Simulation summary

1. TiTaAl (P63/mmc), (10-10) surface, 3.9 Å film: LDA N(E) within ~0.2 eV of EF 1.299 states/eV per atom
2. Rb2K2AuBr2Cl (P2/m): PBEsol (remark: doubtful) hole effective mass (harmonic mean over directions) 1.798 m0
3. magnesium titanium oxide (Mg2TiO4) (Pbam): HSE06 theoretical widest gap in the density of states around EF 4.241 eV, theoretical gap between the highest occupied and lowest unoccupied levels 4.241 eV
4. PdTe4 (P-1), neutral H interstitial, 30-atom cell, Pd-rich: LDA (remark: doubtful: it includes the strain energy of another functional's geometry) formation enthalpy 0.16 eV
5. cesium copper selenide (CsCuSe) (Cmcm), (100) face, thickness t = 8.2 Å: mBEEF ionization potential 2.96 eV
6. strontium iron cobalt silicide (SrFeCoSi2) (I-4m2), (100) face, thickness t = 5.9 Å: PBEsol net magnetization 0.27 Bohr magnetons per atom
7. intermetallic Ti6RhCu (I4/mmm): PET-MAD-S 1.6 (machine-learned potential) ΔHf -0.27 eV per atom
8. intermetallic Y2AgGa9 (P4/mmm), neutral Ag-on-Y antisite, 24-atom cell, μi = μi(pure element): r2SCAN formation enthalpy 2.76 eV
9. sodium scandium lead oxide (NaScPb2O6) (R3), neutral native Sc interstitial, 30-atom cell, μi = μi(pure element): MACE-MPA-0 (machine-learned potential) formation enthalpy -6.50 eV
10. ordered Ba0.5Sr0.5Te (R-3m): PBEsol theoretical Eg 1.46 eV
11. scandium gallium aluminum nitride (ScGa2AlN4) (Cmmm), Ti on the Ga site, site fraction 1/8: PBEsol+DMFT max. long-lived d moment (PM state) 0.772 Bohr magnetons, maximum instantaneous local moment of a d shell 1.418 Bohr magnetons
12. (001) intermetallic NiAu2Sn4 surface (C2/m), thickness t = 11.5 Å: HSE12s (remark: doubtful: it includes the strain energy of another functional's geometry) E_surf 0.85 J/m²
13. Cd6S2SeTe3 (Cm), neutral Cu interstitial, 36-atom host supercell: LDA theoretical widest gap in the density of states around EF 0.219 eV, theoretical gap between the highest occupied and lowest unoccupied levels 0.000 eV
14. intermetallic Mg2Zr3Pd3 (P6_3/mcm), neutral Zr-on-Mg antisite, 32-atom cell, μi = μi(pure element): LDA (remark: doubtful: it includes the strain energy of another functional's geometry) formation enthalpy 0.60 eV
15. CdZnTe2 (R3m), Bi substituting for Cd, 1 in 7: PBEsol theoretical widest gap in the density of states around EF 0.868 eV, theoretical gap between the highest occupied and lowest unoccupied levels 0.000 eV
16. BNbO4 (F-43m): r2SCAN V/N 18.3 A^3/atom [lab value: BNbO4 (I41/amd): volume = 8.81 Å³/atom (diffraction)]
17. triclinic CaGe2O5: DSH theoretical widest gap in the density of states around EF 6.290 eV, theoretical gap between the highest occupied and lowest unoccupied levels 6.290 eV
18. intermetallic Ni3AuZn2 (P4/mmm): r2SCAN a 2.837 angstrom, cell parameter along the c axis 9.229 angstrom, mass per unit volume 11.26 g/cm³, mean NN distance 2.487 angstrom, minimum interatomic distance 2.444 angstrom
19. (110) Heusler ZrNi2In surface, thickness t = 8.8 Å: MS-PBEl (remark: doubtful: it includes the strain energy of another functional's geometry) E_surf 1.57 J/m²
20. Nb2AlC MAX phase, Fe on the Nb site, site fraction 1/16: PBEsol ΔE_sub 1.92 eV
21. (100) intermetallic Au3Ag2In surface (Pmmn), thickness t = 7.2 Å: HSE06 (remark: doubtful) work function Φ 4.68 eV
22. Zr4MoIn3 (P4/mmm), neutral In vacancy (13-fold site), 32-atom cell: HSE06 N(E) within ~0.4 eV of EF 0.459 states/eV per atom
23. lead titanium oxide (PbTiO3) (P2_1/m): SCAN+rVV10 hole effective mass (harmonic mean over directions) 1.238 m0
24. CaMgNi2In4 (Amm2), (010) surface, 4.2 Å film: r2SCAN+rVV10 (remark: doubtful: it includes the strain energy of another functional's geometry) E_surf 1.13 J/m²
25. Ag9ZnIn2 (P4/mmm): r2SCAN N(E) within ~0.4 eV of EF 0.280 states/eV per atom
26. (110) L21 TiCu2Al surface, thickness t = 4.2 Å: r2SCAN mean NN distance 2.530 angstrom, vertical distance between the film's topmost and bottommost nuclei 2.467 angstrom, minimum interatomic distance 2.481 angstrom
27. Cu2GeSSe2 (Cmc21), (100) surface, 5.8 Å film: PBEsol theoretical direct band gap 0.950 eV
28. HfTi3Al2 (P-3m1): SOGGA N(E) within ~0.4 eV of EF 0.980 states/eV per atom, isotropic shear modulus μ (Hill approximation) 73.32 GPa, VRH Young's modulus 183.3 GPa, c11 228.4 GPa, c12 97.96 GPa, c13 56.73 GPa
29. chromium manganese silicide (CrMn2Si) (Fm-3m), (110) face, thickness t = 3.9 Å: PBEsol (remark: doubtful) N(E) within ~0.2 eV of EF 0.834 states/eV per atom, spin polarisation near the Fermi level -8.32 %, maximum spin magnetic moment on a single atom 1.756 Bohr magnetons
30. (010) KTlCdSnTe4 surface (I222), thickness t = 8.4 Å: r2SCAN electron affinity χ 4.04 eV
31. Cs3BP2 (C2/c), (110) surface, 19.8 Å film: HSE06 electron affinity χ 0.98 eV
32. manganese cobalt germanide (MnCo2Ge) (Fm-3m), Cr on the Co site, site fraction 1/16: MACE-MPA-0 (machine-learned potential) ΔE_sub 0.39 eV